Calculated properties

| compound | space group | case | functional | remark | computed bandgap [eV] | measured |
|---|---|---|---|---|---|---|
| ordered MgTe0.5Se0.5 | Pmc21, orthorhombic | - | PBE0 | - | 3.74 | - |
| ordered Zn0.5Hg0.5Te | P3m1, trigonal | (11-20) in-plane biaxial strain of -3% | r²SCAN+SOC | - | 0.23 | - |
| In3GaAl2N6 | P3m1 | +2.4% biaxial strain in the (0001) plane, other dimensions held | DD-r²SCANH | - | 1.88 | - |
| body-centered cubic elemental tantalum | - | - | LDA+SOC | - | 0.00 | band gap 0 eV (a metal, no gap) |
| ordered Sn0.5Ge2.5N4 | F-43m, cubic | (001) in-plane biaxial strain of +1.6% | BEEF-vdW | - | 1.10 | - |
| GeAlSbSe | P3m1 | - | B3PW91 | - | 1.71 | - |
| zinc-blende CdS | F-43m | +6.75% shear strain between [001] and [110] | DFT-LDA | - | 0.70 | unstrained CdS (zincblende, F-43m): band gap 2.4 eV (300 K, direct) |
| Ga5MgO8 | F-43m, cubic | - | HSE06 hybrid DFT | - | 0.00 | - |
| Cu4In2La | I4/mmm, tetragonal | - | r²SCAN+SOC | - | 0.00 | - |
| AgNaRb2Se4Ti | C222, orthorhombic | - | DFT-LDA | - | 1.24 | - |
| Ba2AgAu4Sb3 | P-4m2 | - | rSCAN | - | 0.00 | - |
| Mg3ZnO4 | Pmmm | +2.4% biaxial strain in the (001) plane, other dimensions held | TASK | - | 4.70 | - |
| Al2Co7 | P-3m1, trigonal | - | r2SCAN meta-GGA | - | 0.00 | - |
| ordered Sr1.5Ca0.5Li | P4/mmm, tetragonal | - | r²SCAN+D4 | - | 0.00 | - |
| potassium lutetium sulfide | R-3m, rhombohedral | - | DD-r²SCANH | - | 3.97 | optical gap 4.03 eV (at room temperature, by photoluminescence excitation, on Eu-doped single-crystalline platelets) |
| Hf2VMoGa2 | P-4m2 | - | TM | - | 0.00 | - |
| elemental phosphorus | P2/m, monoclinic | +1% [010] uniaxial strain | rVV10 | doubtful: the gap is so narrow that the bands may be crossed or inverted | 0.10 | unstrained P (black, Cmce): band gap 0.31 eV (electrical and photoconductivity measurements) |
| C3GeSi | Cm, monoclinic | - | GFN1-xTB (tight binding) | - | 0.94 | - |
| WPt2Ni | Pmmm | - | HSEsol+SOC | - | 0.00 | - |
| CaHgO2 | R-3m, rhombohedral | +4.5% [11-20] uniaxial strain | HSE06 hybrid DFT | - | 3.83 | - |
| AgAl6Sr | P4/mmm, tetragonal | - | HSE06 hybrid DFT | - | 0.00 | - |
| Ag3LaLuSc | I4/mmm, tetragonal | - | HSE06 hybrid DFT | - | 0.00 | - |
| Pb2S3Sr | P-3m1, trigonal | in the SrPb2Se3 lattice | PBE0-1/3 | - | 2.87 | - |
| BiCo4In4Sb3 | P-43m, cubic | +2% uniaxial deformation along [110], cell otherwise fixed | OFR2 | - | 0.00 | - |